LuNi in Pnma, #62 | r2SCAN meta-GGA | formation energy per atom -0.44 eV per atom [lab value: formation enthalpy = -94.59 kJ/mol (powder, high-temperature direct synthesis calorimetry)]
chalcopyrite AgAlTe2 | vdW-DF-cx | formation energy per atom -0.27 eV per atom
hexagonal Mn3Ge in P63/mmc | revPBE | formation energy per atom -0.09 eV per atom
Ti2InC in P63/mmc | DFT (PBEsol) | formation energy per atom -0.75 eV per atom
tetragonal TlInSe2 in I4/mcm, #140 | r2SCAN meta-GGA | formation energy per atom -0.68 eV per atom
Cr3Si in Pm-3n, #223 | AM05 | formation energy per atom -0.43 eV per atom [lab value: formation enthalpy = -33.7 kcal/mol (cubic)]
c-Hf3N4 | BLYP | formation energy per atom -1.44 eV per atom
K2Hg3Sn2S8 in Aea2, #41 | r2SCAN, corrected for spin-orbit coupling | formation energy per atom -0.66 eV per atom
Cs2W3O9(TeO3) in P63, #173 | r2SCAN+rVV10 | formation energy per atom -2.23 eV per atom
LuCo3B2 in P6/mmm, #191 | rev-vdW-DF2 | formation energy per atom -0.55 eV per atom
L12-ordered Fe3Pt | DFT (PBEsol) | formation energy per atom -0.01 eV per atom
monoclinic GaTe in C2/m, #12 | r2SCAN meta-GGA | formation energy per atom -0.45 eV per atom [lab value: formation enthalpy = -78.8 kJ/mol (298 K, calorimetry)]